Sc2ZnO4 spinel | GGA-PBEsol | mean electronic relative permittivity: 4.553 | long-wavelength refractive index (mean over directions): 2.134 | birefringence (extraordinary less ordinary index): 0.000
ScIn2Al2GaN6 (space group Cm) | GGA-PBE | mean electronic relative permittivity: 6.295 | long-wavelength refractive index (mean over directions): 2.509
RbO3I (space group R3m) | r2SCAN meta-GGA | mean electronic relative permittivity: 3.316 | long-wavelength refractive index (mean over directions): 1.821 | birefringence (extraordinary less ordinary index): -0.133
SiGe3N4O2 (space group P1) | GGA-PBEsol | mean electronic relative permittivity: 3.897 | long-wavelength refractive index (mean over directions): 1.974
Na3PSe4 (space group P-421c) | GGA-PBEsol (remark: doubtful) | mean electronic relative permittivity: 5.500
vacancy-ordered double perovskite Rb2PdCl6 | GGA-PBEsol (remark: doubtful) | mean electronic relative permittivity: 3.780 | long-wavelength refractive index (mean over directions): 1.944
YScGeSiO7 (space group P1) | GGA-PBEsol | mean electronic relative permittivity: 3.589 | long-wavelength refractive index (mean over directions): 1.894
ScInGa2O6 (space group R3) | GGA-PBEsol | mean electronic relative permittivity: 4.677 | long-wavelength refractive index (mean over directions): 2.163 | birefringence (extraordinary less ordinary index): -0.062
chalcopyrite CuGaS2 | GGA-PBE (remark: doubtful) | mean electronic relative permittivity: 8.926 | long-wavelength refractive index (mean over directions): 2.988 [lab value: electronic permittivity 6.15 (chalcopyrite), refractive index 2.67 (chalcopyrite)]
Sc2InGaO6 (space group R3) | r2SCAN meta-GGA | mean electronic relative permittivity: 4.321 | long-wavelength refractive index (mean over directions): 2.079 | birefringence (extraordinary less ordinary index): -0.053
CdZn3Se4 (space group P-43m) | GGA-PBE (remark: doubtful) | mean electronic relative permittivity: 7.807 | long-wavelength refractive index (mean over directions): 2.794
zinc blende BeSe | GGA-PBE | mean electronic relative permittivity: 6.006 | long-wavelength refractive index (mean over directions): 2.451 | birefringence (extraordinary less ordinary index): 0.000 [lab value: electronic permittivity 6.1]
Sc2InAl3N6 (space group P3m1) | GGA-PBE | mean electronic relative permittivity: 5.856
SrSO3 (space group P21/m) | GGA-PBE | mean electronic relative permittivity: 3.068 | long-wavelength refractive index (mean over directions): 1.752
Na3LiC2O6 (space group Cm) | GGA-PBE | mean electronic relative permittivity: 2.292 | long-wavelength refractive index (mean over directions): 1.514
ScGaO3 (space group R3c) | r2SCAN meta-GGA | mean electronic relative permittivity: 4.274 | long-wavelength refractive index (mean over directions): 2.067 | birefringence (extraordinary less ordinary index): -0.048